Task: estimate the GGA-PBEsol result for InAlO3 [C2/m].
Answer: calculated smallest direct gap 2.106 eV

Task: estimate the GGA-PBEsol result for KMnSb [P4/nmm, tetragonal].
Answer: calculated smallest direct gap 0.678 eV

Q: What does r²SCAN give for GeSi5 [Amm2, orthorhombic]?
A: The calculated smallest direct gap is 0.762 eV.

Task: estimate the r²SCAN result for elpasolite Cs2LiLaCl6 [Fm-3m].
Answer: calculated smallest direct gap 5.162 eV

Task: estimate the DFT-LDA result for matlockite PbFCl ((100)-plane biaxial strain: -3%, cell clamped out of plane).
Answer: calculated smallest direct gap 3.117 eV
In experiments on unstrained PbFCl (P4/nmm), the band gap is 5.2 eV (single crystal, reflection spectroscopy).

Task: estimate the rSCAN result for Sr3ZrHfTiO9 [Amm2, orthorhombic] (at p = 12 GPa).
Answer: calculated smallest direct gap 3.520 eV

Q: What does rev-vdW-DF2 give for WMoS4 [P-3m1, trigonal] (at the lattice parameters of WMoSe4)?
A: The calculated smallest direct gap is 1.087 eV.
In the lab, unstrained WMoS4 (alloy, P63/mmc) shows a smallest direct gap of 1.92 eV (80 K, reflectance).

Task: estimate the GLLB-SC result for Cd3ZnSe4 [P3m1] (+4.5% shear strain between [11-20] and [1-100]).
Answer: calculated smallest direct gap 1.252 eV

Q: What does HSE give for orthorhombic BaTiO3 (uniaxial strain ∥ [100]: +3%)?
A: The calculated smallest direct gap is 3.957 eV.
Experimentally, unstrained BaTiO3 (tetragonal, P4mm) has a smallest direct gap of 3.13 eV (single crystal, 298 K, from k^2 extrapolation, optical absorption edge).

Q: What does rVV10 give for MgZn2O3 [Cm, monoclinic] (44% unlike-species pairs, Cm ordering)?
A: The calculated smallest direct gap is 1.487 eV.
As measured, MgZn2O3 (alloy, P63mc) has a band gap of 3.99 eV (film, optical transmission).

Task: estimate the SCAN result for a two-dimensional crystal of Hf2ZrS3Se3.
Answer: calculated smallest direct gap 1.153 eV

Task: estimate the HSE result for ZrSi5N8 [F-43m, cubic].
Answer: calculated smallest direct gap 4.745 eV